formula & space group & case & experiment & method & average volume per atom [A^3/atom] \\
\hline
cubic Ag2O & Pn-3m & at 6 GPa & Ag2O (Pn-3m) at ambient pressure: volume 17.98 Å³/atom (diffraction) & r2SCAN meta-GGA & 17 \\
AlB2-type titanium diboride & - & (0001) in-plane biaxial strain of -1% & unstrained TiB2 (P6/mmm): volume 8.59 Å³/atom (diffraction) & r2SCAN meta-GGA & 8 \\
B2 AlSc & #221 & - & - & SevenNet-0 (machine-learned potential) & 19 \\
barium calcium sulfide Ba3CaS4 & #221 & - & - & DFT (PBE) & 31 \\